First-principles data

BaRh2GeP [I4mm]
functional: BEEF-vdW
average volume per atom: 21.3 A^3/atom

tellurium disulfide [C2], (100) in-plane biaxial strain of +1.2%
functional: r2SCAN+D4
average volume per atom: 27.7 A^3/atom

Ti3PdAg2 [P4/mmm]
functional: r2SCAN+D3(BJ)-ATM
average volume per atom: 16.4 A^3/atom

CsCl-type cesium bromide [Pm-3m]
functional: DFT (PBEsol)
average volume per atom: 38.3 A^3/atom

CaY2Cu [P4/mmm]
functional: vdW-DF2
average volume per atom: 29.4 A^3/atom

Ta3Mo3Ge2Si [P-62m]
functional: r2SCAN+SOC
average volume per atom: 15.6 A^3/atom

Hg4SSeTe2 [I-42m], +2.4% strain applied along the [110] axis
functional: PBEsol0+SOC
average volume per atom: 30.0 A^3/atom

AsP3 [P-3m1]
functional: HSE06+D3(BJ)
remark: doubtful: it relaxed to a cell whose proportions differ from the given one's by over 8%
average volume per atom: 18.9 A^3/atom

TaNiCo3Cu [R3m]
functional: EAM (force field)
average volume per atom: 12.3 A^3/atom

Co3PtNi2 [P3m1]
functional: EAM (force field)
average volume per atom: 11.7 A^3/atom

ZrNb2N3 [P-6m2]
functional: r2SCAN+SOC
average volume per atom: 11.1 A^3/atom

inverse Heusler Mn2NiGa [F-43m]
functional: PET-OMat-S (machine-learned potential)
average volume per atom: 12.2 A^3/atom

La4PAsSb2 [P2/m], +0.5% strain applied along the [001] axis
functional: DFT (PBEsol)
average volume per atom: 30.5 A^3/atom

AlPSnS [P3m1]
functional: rVV10
average volume per atom: 25.0 A^3/atom

MoAlSi [Fdd2]
functional: SOGGA
average volume per atom: 14.0 A^3/atom

In5P4Sb [Cm]
functional: PET-OMAD-S+D3(BJ) (machine-learned potential)
average volume per atom: 26.2 A^3/atom

NbNi3Al4 [Pm]
functional: HSE12+SOC
average volume per atom: 13.2 A^3/atom

rock-salt CdS [Fm-3m], +1.5% uniaxial strain along [001]
functional: DFT (PBEsol)
average volume per atom: 19.8 A^3/atom
measured: unstrained CdS (F-43m): volume = 24.81 Å³/atom (diffraction)

PbSn4Te5 [R-3m]
functional: vdW-DF2
average volume per atom: 37.6 A^3/atom

AlBN2 [R3m]
functional: DFT (PBEsol)
average volume per atom: 8.2 A^3/atom

TiHfTaGe6 [P2]
functional: DFT (r2SCAN)
average volume per atom: 16.4 A^3/atom

Au2CuSn [R3m], (10-10) in-plane biaxial strain of -1%
functional: vdW-DF-cx
average volume per atom: 18.9 A^3/atom

CaMgIn2 [Fm-3m]
functional: DFT (PBEsol)
average volume per atom: 24.5 A^3/atom

fluorine [Fmmm], at a pressure of 2 GPa
functional: rVV10
remark: doubtful: two programs disagree under rVV10
average volume per atom: 12.4 A^3/atom